Simulation summary

orthorhombic ordered KCuS0.5Te0.5 (Amm2, #38) (same cell size and shape as Rb2Cu2STe) was studied in GGA-PBEsol, where its hole mass (harmonic mean over directions) equals 0.534 m_e. MoSe2 (P-6m2) (at 2 GPa) was studied in rev-vdW-DF2, where its hole mass (harmonic mean over directions) equals 1.022 m_e and its median energy of the optical transitions equals 3.551 eV. Experiment gives MoSe2 (P63/mmc) a hole mass of 0.6 m_e (monolayer, 80 K, micro-ARPES).